{"compound": "antimony(III) telluride (Sb2Te3)", "system": "nanosheet, +2% uniaxial strain in its plane, at right angles to a shortest lattice vector", "method": "HSE06@PBE", "electron affinity χ [eV]": 3.82}
{"compound": "ordered Ga0.5Al0.5P", "space_group": "P-4m2, No. 115", "method": "PBEsol", "density [g/cm³]": 3.246, "mean NN distance [Å]": 2.361, "unit-cell parameter a [Å]": 3.858, "unit cell dimension c [Å]": 5.452, "average of the 4 shortest interatomic distances from the P site [Å]": 2.362}
{"compound": "HfPtPd2Ge2", "space_group": "P2/m", "system": "+2.4% shear strain between [100] and [010]", "method": "rev-vdW-DF2", "computed bandgap energy [eV]": 0.00}
{"compound": "Ni3Fe3Sn2", "space_group": "P-6m2, No. 187", "method": "MACE-MPA-0 (machine-learned potential)", "K0 [GPa]": 136}
{"compound": "LaScS3", "space_group": "Pnma, No. 62", "system": "-2.25% biaxial strain in the (010) plane, other dimensions held", "method": "PBE", "me* [m0]": 0.51}
{"compound": "ScNi6C2Te2", "space_group": "Pm, No. 6", "method": "r2SCAN", "density of states within about 0.4 eV of the Fermi energy [states/eV per atom]": 0.524}
{"compound": "Cu2CdPbTe4", "space_group": "I-42m, No. 121", "method": "PET-OMat-S (machine-learned potential)", "K0 [GPa]": 42}
{"compound": "CsLuS2", "space_group": "P63/mmc, No. 194", "system": "-1.5% biaxial strain in the (0001) plane", "method": "PBEsol", "computed bandgap energy [eV]": 1.79}
{"compound": "AlBNP", "space_group": "P3m1, No. 156", "system": "+1% biaxial strain in the (0001) plane", "method": "PET-OMat-S (machine-learned potential)", "remark": "without LO-TO splitting", "highest Γ-point phonon frequency [1/cm]": 835}
{"compound": "KCu3O2", "space_group": "R-3m, No. 166", "method": "MACE-MPA-0 (machine-learned potential)", "volume per atom [A^3/atom]": 17.5}
{"compound": "PbCdSe2", "space_group": "Pmn21, No. 31", "method": "PET-MAD-S 1.6 (machine-learned potential)", "volume per atom [A^3/atom]": 28.3}
{"compound": "GaBSb2", "space_group": "R3m", "system": "on the lattice of InBSb2", "method": "PBE", "remark": "doubtful", "density of states within about 0.2 eV of the Fermi energy [states/eV per atom]": 0.096}
{"compound": "MgCd7Se3Te5", "space_group": "Cm, No. 8", "method": "PBE", "smallest first-neighbour distance of magnesium [Å]": 2.666, "longest Mg bond length in the first coordination shell [Å]": 2.857}
{"compound": "Sc5GaN6", "space_group": "P-6m2", "method": "PET-OMAD-S (machine-learned potential)", "K0 [GPa]": 166}
{"compound": "scheelite-type NaO4I", "space_group": "I41/a, No. 88", "system": "+3% biaxial strain in the (001) plane", "method": "PET-OMAD-S+D3(BJ) (machine-learned potential)", "energy relative to the unstrained structure [meV atom⁻¹]": 4.820, "direction-averaged in-plane stress σip (positive for tension) [GPa]": 1.697}
{"compound": "MnBi", "space_group": "P63/mmc", "system": "at 6 GPa", "method": "MACE-MPA-0 (machine-learned potential)", "volume per atom [A^3/atom]": 20.9, "expt.": "MnBi (P63/mmc) at ambient pressure: volume = 24.50 Å³/atom (diffraction)"}